Compound & Space group & Case & Method & Result & observed \\
\hline
strontium copper oxychloride & I4/mmm & - & DFT (PBEsol) & volume 17.2 Å³/atom & volume 17.63 Å³/atom (diffraction) \\
TaCo4Al5 & P4/mmm & +0.5% (001) biaxial strain & PBEsol+DMFT & theoretical electronic band gap 0.00 eV & - \\